Calculated properties

yttrium indium nitride Y2InN3 [P-3m1, #164], at a pressure of 5 GPa
functional: GGA-PBEsol
volume: 13 Å³/atom

manganese iron nickel germanide MnFe2NiGe2 [P3m1, #156]
functional: GGA-PBEsol
volume: 12 Å³/atom

ordered CsBr0.5I0.5 [P4/mmm, #123]
functional: r²SCAN
volume: 55 Å³/atom

YScAlN3 [Imm2]
functional: GGA-PBEsol
volume: 11 Å³/atom

W2MoGeSi5 [Cm]
functional: SevenNet-0 (machine-learned potential)
volume: 14 Å³/atom

InGa2Al2Sb5 [Imm2], -2% biaxial strain in the (100) plane
functional: PBE+D3(BJ)
volume: 30 Å³/atom

ordered Si0.5Ge0.2Sn0.3 [R3m, #160], at a pressure of 6 GPa
functional: PET-OMat-S (machine-learned potential)
volume: 23 Å³/atom

2H-NbS2, at a pressure of 4 GPa
functional: PBE+D3(BJ)
volume: 18 Å³/atom

Mg3Zn5O8 [Cm]
functional: rigid-ion Morse (force field)
volume: 12 Å³/atom

β-InSe [P6_3/mmc, #194], at a pressure of 2 GPa
functional: DFT-LDA
volume: 27 Å³/atom

sodium silver iodide NaAg4I5 [C2/m, #12]
functional: PET-MAD-S 1.6 (machine-learned potential)
volume: 30 Å³/atom

Ga5As3Sb2 [R3m]
functional: GGA-PBE
volume: 26 Å³/atom

wurtzite CdS [P63mc], -2.4% uniaxial strain along [11-20]
functional: WC
volume: 24 Å³/atom
lab value: unstrained CdS (P63mc): volume = 25.12 Å³/atom (diffraction)

Sr2AlTaTe6 [C2/m]
functional: GGA-PBEsol
volume: 31 Å³/atom

hafnium telluride HfTe2 [P-3m1, #164], under uniaxial strain of +1.2% in the [0001] direction
functional: PBE+D3(BJ)
volume: 29 Å³/atom

Ru-Pt compound Ru5Pt3 [Pmm2, #25]
functional: GGA-PBE
volume: 14 Å³/atom

rutile GeO2 [P4_2/mnm, #136], (001)-plane biaxial strain: +2.4%
functional: r²SCAN
volume: 10 Å³/atom
lab value: unstrained GeO2 (P42/mnm): volume = 9.22 Å³/atom (diffraction)

TiN [Fm-3m], at 9 GPa
functional: PET-OMAD-S (machine-learned potential)
volume: 9 Å³/atom
lab value: TiN (Fm-3m) at ambient pressure: volume = 9.51 Å³/atom (diffraction)

tungsten rhenium oxide WReO6 [Pmma, #51]
functional: rev-vdW-DF2
volume: 13 Å³/atom

titanium indium aluminum oxide Ti4InAlO2 [P-6m2, #187]
functional: CHGNet 0.3.0 (machine-learned potential)
volume: 14 Å³/atom

gallium phosphide GaP [R-3m, #166]
functional: PET-OMat-S (machine-learned potential)
volume: 21 Å³/atom
lab value: GaP (F-43m): volume = 20.24 Å³/atom (diffraction)

zirconium tungsten nitride ZrWN2 [P4/mmm, #123], at a pressure of 3 GPa
functional: PET-OMat-S (machine-learned potential)
volume: 11 Å³/atom

scandium lead tantalum oxide ScPb2TaO6 [Amm2, #38], (010)-plane biaxial strain: +2.4%
functional: GGA-PBEsol
volume: 14 Å³/atom

LiBiHfPbO6 [F-43m], at 9 GPa
functional: DFT-LDA
volume: 13 Å³/atom

Pb2ZrNbO6 [P4mm], +1.2% biaxial strain in the (001) plane
functional: SevenNet-l3i5 (machine-learned potential)
volume: 15 Å³/atom

AgGaSSe [I212121]
functional: PW91
volume: 24 Å³/atom

Sb2AlP2As [P3m1, #156]
functional: GGA-PBEsol
remark: doubtful: it relaxed to a cell whose proportions differ from the given one's by over 8%
volume: 28 Å³/atom

Na-Y-Bi compound NaYBi6 [P4/mmm, #123]
functional: GGA-PBEsol
volume: 29 Å³/atom

zinc titanium oxide ZnTiO3 [Pna2_1, #33], (001)-plane biaxial strain: -1.5%
functional: rigid-ion Morse (force field)
remark: doubtful
volume: 10 Å³/atom

IrNiGe2 [Pmn21], +2% biaxial strain in the (001) plane
functional: GGA-PBEsol
volume: 15 Å³/atom

K-Y-Ag compound KYAg8 [C2/m, #12]
functional: GGA-PBE
volume: 23 Å³/atom

γ-Sn3N4
functional: SCAN
volume: 13 Å³/atom